TlTiSe2 [C2/c, No. 15] was studied in vdW-DF-C09, where its magnetic moment per atom equals 0.25 μB per atom.
NbSn2S2Se4 [P3m1, No. 156] (biaxially strained by +1.2% in the (0001) plane) was studied in rev-vdW-DF2, where its density of states within about 0.2 eV of the Fermi energy equals 0.459 states/eV per atom, its strain energy per atom equals 2.590 meV atom⁻¹ and its average of the two in-plane principal stresses (tension taken as positive) equals 1.618 GPa.
In the lab, unstrained Ba2OTe (P4/nmm) shows a volume of 31.49 Å³/atom (200 K, diffraction). Within DFT-HSE06, Ba2OTe [P4/nmm, No. 129] (biaxially strained by -1% in the (001) plane) is found to have an average volume per atom of 31.6 Å3/atom.
Ca3RuFe2O9 [P4/mmm] (on the lattice of Sr3RuFe2O9) was studied in vdW-DF-cx, where its density of states within about 0.4 eV of the Fermi energy equals 0.420 states/eV per atom, its electron spin polarization in an energy window around EF equals -17.08 % and its highest spin magnetic moment among all atomic sites equals 2.835 μ_B.